CrNiAs [P-62m], -2.4% biaxial strain in the (0001) plane by MACE-MPA-0 (machine-learned potential) => atomic volume 13.1 A^3/atom; vs measured: unstrained CrNiAs (P-62m): volume = 13.09 Å³/atom (diffraction)
fluorite-type strontium chloride [#225] by PBE => atomic volume 29.1 A^3/atom; vs measured: volume = 28.30 Å³/atom (diffraction)
Co2NiAs [#82] by PBE => atomic volume 12.0 A^3/atom
CuInSn2O6 [Pmm2], +1.2% uniaxial strain along [001] by PBEsol => atomic volume 14.0 A^3/atom
Cs2Sn2Cl3Br3 [#99] by PBEsol => atomic volume 36.3 A^3/atom
MgSnO2 [#74], Imma order by r²SCAN => atomic volume 17.0 A^3/atom
WVC2 [#25] by PBEsol => atomic volume 9.7 A^3/atom
Cd6ZnS7 [I-4m2], -1% biaxial strain in the (110) plane by LDA => atomic volume 23.1 A^3/atom